## FeCo2Ni in #123, at the lattice parameters of WCo2Ni
PBEsol results
net magnetic moment: 1.63 μB/atom

## MnB4 in #58, (100) biaxial strain, ε = +2%
PBEsol results
net magnetic moment: 0.11 μB/atom

## MgMn2Zn3S2Se4 in #8, at the lattice parameters of MgZn3Cd2S2Se4
HSE06 results
net magnetic moment: 0.83 μB/atom

## Hf3VSe7Te in #156
optB88-vdW results
net magnetic moment: 0.10 μB/atom

## WCo4Al3 in #139
WC results
net magnetic moment: 0.37 μB/atom

## Ta5WCo4 in #123, at the lattice parameters of Ta5WMo4
PBEsol+SOC results
net magnetic moment: 0.66 μB/atom

## CrAl4 in #87
BLYP results
net magnetic moment: 0.10 μB/atom

## Ti2Fe2Ir2SnAl in #115
WC results
net magnetic moment: 0.13 μB/atom

## Y4Rh2Co2BC in #139
r2SCAN results
net magnetic moment: 0.21 μB/atom

## PuSi in #221
PBEsol+SOC results
net magnetic moment: 2.44 μB/atom
observed: PuSi (Pnma): saturation moment per atom = 0.165 μB (saturation magnetisation)

## FeCoSe in P-3m1
LDA (VWN) results
net magnetic moment: 1.23 μB/atom

## SrBaHfVO6 in #216
TPSS results
net magnetic moment: 0.10 μB/atom

## FePt3Pd12 in #123
r2SCAN results
net magnetic moment: 0.49 μB/atom

## AgCo4 in #87, at the lattice parameters of RhCo4
BEEF-vdW results
net magnetic moment: 1.29 μB/atom

## UNiGa5 in #123
PBEsol results
remark: not the ground state; doubtful
net magnetic moment: 0.16 μB/atom

## Ni6ZnPb in #187
v2-sregTM results
net magnetic moment: 0.18 μB/atom

## YFeC2 in #129, at the lattice parameters of LuFeC2
OFR2 results
net magnetic moment: 0.21 μB/atom

## Pu2InGe in #123
WC results
remark: not the ground state
net magnetic moment: 0.00 μB/atom

## Cr2PdTe6 in #162, -0.5% [11-20] uniaxial strain
HSE06 results
net magnetic moment: 0.57 μB/atom

## Sr2Cr2O5 in #47, FM
optB86b-vdW results
remark: doubtful
net magnetic moment: 0.54 μB/atom

## NpO2F2 in #166, [11-20] axis strained by +3%, remaining dimensions unchanged
BEEF-vdW results
net magnetic moment: 0.20 μB/atom

## Na2AuCoO4 in #6, (100) biaxial strain, ε = +2%
r²SCANh results
net magnetic moment: 0.00 μB/atom

## Ba2FePbO6 in P4/mmm
HSE06 results
net magnetic moment: 0.39 μB/atom

## BaOsFeO6 in #162
mBEEF results
net magnetic moment: 0.30 μB/atom